Task: estimate the MACE-MPA-0 (machine-learned potential) result for Ag4TiS4 (space group I-42m).
Answer: bulk modulus 40 GPa

Q: What does DFT-LDA give for KF (potassium fluoride) (space group Fm-3m, no. 225) ((001) plane strained biaxially by +1.6%)?
A: The energy relative to the unstrained cell is 2.033 meV/atom and the mean in-plane stress, positive in tension is 1.547 GPa.

Task: estimate the DFT (PBE) result for SnSi4Ge5 (space group R3m, no. 160) ((0001) plane strained biaxially by -3%).
Answer: strain normal to the (0001) plane 1.354 %

Task: estimate the DFT (PBEsol) result for MoW3O12 (space group I4mm, no. 107) ((001) plane strained biaxially by -2%).
Answer: calculated band gap 0.33 eV

Task: estimate the PET-OMat-S+D3(BJ) (machine-learned potential) result for chalcopyrite magnesium silicon nitride.
Answer: volume 10.5 Å³/atom

Q: What does DFT-LDA give for SnVTe4 (space group P3m1, no. 156)?
A: The density of states within about 0.2 eV of the Fermi level is 0.787 states/eV per atom, the spin polarisation near the Fermi level is 51.71 % and the largest spin moment on one atom is 1.463 μB.

Q: What does DFT (PBEsol) give for Ti3ZrSi4 (space group Pm, no. 6)?
A: The formation energy is -0.87 eV/atom.

Task: estimate the DFT (PBE) result for GaAl2InO6 (space group Cm) (+2% biaxial strain in the (001) plane).
Answer: longest distance from Al to its first shell of neighbours 2.121 Å and strain normal to the (001) plane -1.465 %

In experiments on Mo0.25W0.75S2 (alloy, P63/mmc), the optical gap is 1.9 eV (1 layer, reflectance contrast at room temperature).
Task: estimate the revTPSS result for MoW3S8 (space group Imm2, no. 44) (under uniaxial strain of +2% in the [100] direction, other dimensions fixed).
Answer: calculated band gap 0.84 eV

Q: What does MACE-MPA-0 (machine-learned potential) give for Pd2Co5 (space group C2/m, no. 12) ((100) plane strained biaxially by +3%)?
A: The volume is 12.8 Å³/atom.

Q: What does GFN1-xTB (tight binding) give for Al3Ga3NAs5 (space group Pmm2, no. 25) ((001) plane strained biaxially by +1.6%)?
A: The volume is 21.0 Å³/atom.

Task: estimate the DFT (PBEsol) result for Ga2AlPtEu (space group Imm2, no. 44).
Answer: net magnetic moment 1.36 μB/atom

Q: What does DFT (PBEsol) give for PtRhW6 (space group P4/mmm, no. 123) ((001) plane strained biaxially by -2%)?
A: The density of states within about 0.2 eV of the Fermi level is 0.864 states/eV per atom, the energy relative to the unstrained cell is 12.71 meV/atom and the mean in-plane stress, positive in tension is -6.834 GPa.

Q: What does rev-vdW-DF2 give for Nb7MoN8 (space group Pmm2)?
A: The density of states within about 0.4 eV of the Fermi level is 0.217 states/eV per atom.

Experiment gives unstrained PbTiO3 (tetragonal perovskite, P4mm) a bulk modulus of 85.7 GPa (X-ray diffraction).
Task: estimate the DFT (PBE) result for cubic lead titanate (in the BaTiO3 lattice).
Answer: bulk modulus 146 GPa

Task: estimate the HSE06@PBE result for Na2SeO3 (sodium selenite) (space group P321, no. 150) ((0001) plane strained biaxially by +1.5%).
Answer: calculated smallest direct gap 5.701 eV